Simulation summary

rev-vdW-DF2 run on AlBSb₂ [#51], 1.5 GPa finished: atomic volume = 21 A^3/atom
PBE+D3(BJ) run on In4Se3S [P3m1] finished: atomic volume = 29 A^3/atom
vdW-DF-cx run on Zn₆SeTe₅ [#156] finished: atomic volume = 27 A^3/atom
EAM (force field) run on Fe-Co-Pd compound FeCoPd [#156], -2% [0001] uniaxial strain finished: atomic volume = 13 A^3/atom
rigid-ion Morse (force field) run on quartz-type germanium dioxide finished: atomic volume = 17 A^3/atom; vs observed: volume 13.53 Å³/atom (diffraction)
PBE run on InGa₃AlN₅ (indium gallium aluminum nitride) [#44] finished: atomic volume = 12 A^3/atom
PBE+D3 run on AuAgZn2 [Fm-3m] finished: atomic volume = 16 A^3/atom; vs observed: volume 15.60 Å³/atom (diffraction)
LDA run on LiPt4Au2Cd [Pmmm], -1.2% biaxial strain in the (001) plane finished: atomic volume = 15 A^3/atom
PET-OMat-S (machine-learned potential) run on Cs₂MnFeS₄ (cesium manganese iron sulfide) [#44], under biaxial strain of -2% in the (001) plane (remark: not the ground state) finished: atomic volume = 29 A^3/atom
r²SCAN run on RbAgO [I4/mmm], started as I-4m2 finished: atomic volume = 24 A^3/atom; vs observed: volume 23.74 Å³/atom (diffraction)
r²SCAN run on WRu2 [P-3m1] finished: atomic volume = 15 A^3/atom
r²SCAN+D3(BJ)-ATM run on ordered TaSe₀.₅S₀.₅ [#187] finished: atomic volume = 16 A^3/atom